compound, space group, case, theory, remark, result, experimental value
Ca2VInAl2S8, P-42m, -, r2SCAN+rVV10, doubtful, direction-averaged hole mass mh (harmonic mean) 1.550 m_e, -
CS2, P42/mnm, at 4 GPa, HISS, doubtful, direction-averaged hole mass mh (harmonic mean) 0.632 m_e, -
Ba2Mg2As2O, I4/mmm, -, PBEsol, doubtful: the gap is so narrow that the bands may be inverted, direction-averaged hole mass mh (harmonic mean) 0.363 m_e, -
ordered Mg0.4Cd0.2Zn0.4Se, I-4m2, -, r²SCAN, -, direction-averaged hole mass mh (harmonic mean) 0.447 m_e, -
OsTlBr6, R-3m, +1.5% uniaxial strain along [11-20], PBEsol, doubtful, direction-averaged hole mass mh (harmonic mean) 1.209 m_e, -
MgP4O8, P-1, -, WC, doubtful, direction-averaged hole mass mh (harmonic mean) 1.929 m_e, -
rhombohedral perovskite KNbO3, -, "-4.5% biaxial strain in the (11-20) plane, other dimensions held", WC, doubtful, direction-averaged hole mass mh (harmonic mean) 1.318 m_e, -
CaMgO4, P-1, P-1 order with 58% unlike pairs, TM, -, direction-averaged hole mass mh (harmonic mean) 2.117 m_e, -
Al4InP2Sb3, Imm2, +1.5% uniaxial strain along [001], WC, -, direction-averaged hole mass mh (harmonic mean) 0.191 m_e, -
Cd3BeS2Te2, Pm, +1.5% biaxial strain in the (001) plane, PBEsol, -, direction-averaged hole mass mh (harmonic mean) 0.221 m_e; ΔE vs. the undeformed cell 3.042 meV/atom; average in-plane stress (tensile positive) 1.359 GPa, -
Al2SeSCl2, Pm, +2.4% uniaxial strain along [010], r2SCAN+D3(BJ), -, direction-averaged hole mass mh (harmonic mean) 1.484 m_e; median energy of optical transitions 8.057 eV; ΔE vs. the undeformed cell 3.156 meV/atom; uniaxial stress σ (positive in tension) 1.761 GPa, -
Bi2O2Se, Immm, on the lattice of Bi2O2S, r²SCAN, "doubtful: a control may not isolate what it is meant to, or may not be quite as described", direction-averaged hole mass mh (harmonic mean) 0.731 m_e; median energy of optical transitions 4.253 eV, "unstrained Bi2O2Se (I4/mmm): hole mass 0.3 m_e (single crystal, transverse, ARPES)"
rhombohedral BiAlO3, R3c, +2.4% uniaxial strain along [11-20], r²SCAN, doubtful, direction-averaged hole mass mh (harmonic mean) 1.580 m_e, -
ordered Al0.25In0.75S, C2/m, Cm order with 50% unlike pairs, PBEsol, -, direction-averaged hole mass mh (harmonic mean) 0.411 m_e; E − E(Pm ordering) -14.48 meV/atom, -
KGaTe2, Cccm, -, HSEsol, doubtful, direction-averaged hole mass mh (harmonic mean) 0.852 m_e, -
Ba2LaTaO6, R-3, "-1.5% biaxial strain in the (11-20) plane, other dimensions held", r²SCAN, "doubtful: the cells may differ in a second way, such as a distortion that only some of them made, so their differences needn't come from the stated change", direction-averaged hole mass mh (harmonic mean) 1.500 m_e; ΔE vs. the undeformed cell 6.955 meV/atom; average in-plane stress (tensile positive) -4.353 GPa, -